First-principles data

compound, symmetry, case, functional, remark, result, expt.
SnSi7 (tin silicide), P-43m, (001)-plane biaxial strain: -1%, GFN1-xTB (tight binding), without LO-TO splitting, highest-frequency Γ mode without LO–TO splitting 452 1/cm, -
WMoSe3Te, -, 2D form, DFT (PBEsol), doubtful, electron affinity (EA) 3.97 eV, -
rock-salt cadmium sulphide, Fm-3m, -, DFT (PBE), -, D_calc 5.754 g/cm^3; mean nearest-neighbor separation 2.752 angstrom; length of lattice vector a 5.504 angstrom; average distance from the Cd site to its 6 nearest neighbors 2.752 angstrom, "a = 5.464 Å (powder); CdS (greenockite, P63mc): density 4.8 g/cm³ (specific gravity of mineral)"
Cd2MnO4 (cadmium manganese oxide), Fmmm, under an applied pressure of 2.5 GPa, DFT (LDA), -, magnetic moment 0.00 μB per atom, -